Calculations on C (No. 227) (+1.6% biaxial strain in the (001) plane) with WC yield a hole mass (harmonic mean over directions) of 0.338 m_e, an energy relative to the unstrained cell of 10.04 meV/atom and a mean in-plane stress, positive in tension of 17.02 GPa. In the lab, unstrained C (diamond, Fd-3m) shows a hole mass of 1.1 m_e (300 K).
With r²SCAN, we obtain for Li3Sb (No. 225) (+5.4% shear strain between [001] and [110]) a theoretical band gap of 0.99 eV. When unstrained Li3Sb (β, Fm-3m) is measured, the band gap is 1.25 eV.
With GW (G0W0 from PBE), we obtain for NaLi2P (No. 225) a theoretical smallest direct gap of 3.409 eV.
Calculations on InAlP2 (P-4m2) (+2.4% biaxial strain in the (100) plane, other dimensions held) with GGA-PBEsol yield a mean electron mass of 0.13 electron masses.
With PET-MAD-S 1.6 (machine-learned potential), we obtain for Ta2WCN2 (No. 156) a shear modulus (Hill average) of 206.3 GPa, a Young's modulus (Hill average) of 497.4 GPa, an elastic constant C11 of 526.0 GPa, an elastic constant C12 of 155.9 GPa, an elastic constant C13 of 121.3 GPa and an elastic constant C33 of 693.8 GPa.
With LDA (VWN), we obtain for BeZnS2 (No. 156) (+3% uniaxial strain along [0001]) a theoretical smallest direct gap of 2.715 eV.
Calculations on Ca3NSb (Pm-3m) (-3% biaxial strain in the (111) plane) with PBE+D4 yield a volume of 21.7 Å³ per atom. Measurements on unstrained Ca3NSb (Pm-3m) find a volume of 22.87 Å³/atom (diffraction).
Calculations on NaCl-type YS with AM05 yield a volume of 20.4 Å³ per atom. In the lab, it shows a volume of 20.65 Å³/atom (diffraction).
Calculations on Ta2ZrC3 (No. 139) with GGA-PBEsol yield an elastic constant C33 of 702.0 GPa, an elastic constant C44 of 178.5 GPa, a Poisson's ratio (Hill average) of 0.218, a longitudinal speed of sound in a polycrystal of 7.074 km/s, a transverse speed of sound in a polycrystal of 4.248 km/s and an elastic Debye temperature of 620.2 K.
Calculations on AlB2N3 (No. 119) (+0.5% biaxial strain in the (100) plane) with GGA-PBEsol (remark: doubtful) yield a hole mass (harmonic mean over directions) of 0.787 m_e.
Calculations on AgCuPt (No. 216) with r²SCAN yield a bulk modulus of 136 GPa.
Calculations on Hf2Pd (No. 139) with r²SCAN yield an energy of formation of -0.52 eV per atom.
With EAM (force field), we obtain for Au (No. 225) (+3% biaxial strain in the (110) plane) a volume of 17.4 Å³ per atom. As measured, unstrained Au (Fm-3m) has a volume of 16.96 Å³/atom (diffraction).
With GGA-PBEsol, we obtain for AlZrCN (No. 160) a density of states within about 0.2 eV of the Fermi level of 0.057 states/eV per atom, a shear modulus (Hill average) of 102.3 GPa, a Young's modulus (Hill average) of 266.6 GPa, an elastic constant C11 of 452.1 GPa, an elastic constant C12 of 133.8 GPa and an elastic constant C13 of 101.0 GPa.
With PET-OMat-S (machine-learned potential), we obtain for B2 RuAl (-2.25% biaxial strain in the (111) plane) an energy relative to the unstrained cell of 17.94 meV/atom and a mean in-plane stress, positive in tension of -9.708 GPa.
Calculations on fcc Al (-2% uniaxial strain along [001]) with GGA-PBE yield a volume of 16.3 Å³ per atom. Experiment gives unstrained Al (Fm-3m) a volume of 16.41 Å³/atom (diffraction).
Calculations on CsCl-type ZnY with GGA-PBEsol yield a volume of 21.8 Å³ per atom. In experiments on ZnY (Pm-3m), the volume is 22.56 Å³/atom (diffraction).
With GGA-PBEsol, we obtain for ZnCS3 (No. 167) a hole mass (harmonic mean over directions) of 0.740 m_e, a shear modulus (Hill average) of 27.21 GPa, a Young's modulus (Hill average) of 71.77 GPa, an elastic constant C11 of 134.1 GPa and an elastic constant C12 of 56.75 GPa.
With LDA, we obtain for α-BeSO4 (+2% biaxial strain in the (001) plane, other dimensions held) an energy relative to the unstrained cell of 0.706 meV/atom and a mean in-plane stress, positive in tension of 1.109 GPa.
Calculations on ordered ZnS0.5Te0.5 (No. 160) with PET-MAD-S 1.6 (machine-learned potential) yield a volume of 23.9 Å³ per atom.
With GGA-PBE, we obtain for Ga2BP3 (No. 156) an elastic constant C13 of 46.45 GPa, an elastic constant C33 of 225.1 GPa, an elastic constant C44 of 54.64 GPa, a Poisson's ratio (Hill average) of 0.239, a Vickers hardness (empirical estimate) of 8.875 GPa and a longitudinal speed of sound in a polycrystal of 6.789 km/s.
Calculations on Ca3AsCl3 (Pm-3m) with LDA yield a bulk modulus of 47 GPa.
With MS2, we obtain for theta-TaN (No. 187) a theoretical band gap of 0.00 eV. Experiment gives TaN (ε, hexagonal, P-62m) a band gap of 0 eV (a metal, no gap).
With GGA-PBEsol, we obtain for C15 YIr2 a density of states within about 0.2 eV of the Fermi level of 0.606 states/eV per atom, a Drude plasma energy (mean over directions) of 2.484 eV and a resistivity times mean free path, ρλ (mean over directions) of 25.03 10⁻¹⁶ Ω m².